Benchmark for cubic perovskite CsCaCl3 (Pm-3m)

Bulk modulus: calculated: r2SCAN+rVV10 30 GPa; DFT-PBEsol 27.43 GPa; DFT-PBE 24.08 GPa; the RPA on the bulk modulus (on r2SCAN's orbitals) 29 GPa; PBE+D3 28.39 GPa; PET-OMat-S (machine-learned potential) 23.95 GPa; DFT (LDA) 33.36 GPa; MACE-MPA-0 (machine-learned potential) 23.28 GPa; DFT-r2SCAN 28 GPa; SCAN 29.34 GPa | measured: 25.3 GPa (cubic perovskite, 290 K, high-pressure neutron powder diffraction)
Lattice constant a: calculated: DFT-r2SCAN 5.411 Å; B3LYP 5.502 Å; r2SCAN0 5.407 Å; RPBE 5.602 Å; DFT (LDA) 5.247 Å; rev-vdW-DF2 5.374 Å; LAK 5.397 Å; DFT-PBEsol 5.349 Å; r2SCAN+D3 5.377 Å; DFT-PBE 5.464 Å; PBE0 5.439 Å; BEEF-vdW 5.524 Å; revPBE 5.573 Å; DFT-HSE06 5.442 Å | measured: 5.399 Å (cubic perovskite, 260 K, neutron powder diffraction); 5.396 Å (perovskite)
Density: calculated: r2SCAN+rVV10 3 g/cm³; DFT (LDA) 3.207 g/cm³; DFT-PBE 2.841 g/cm³; DFT-HSE06 2.874 g/cm³; r2SCAN0 2.93 g/cm³; DFT-r2SCAN 2.93 g/cm³ | measured: 2.9 g/cm³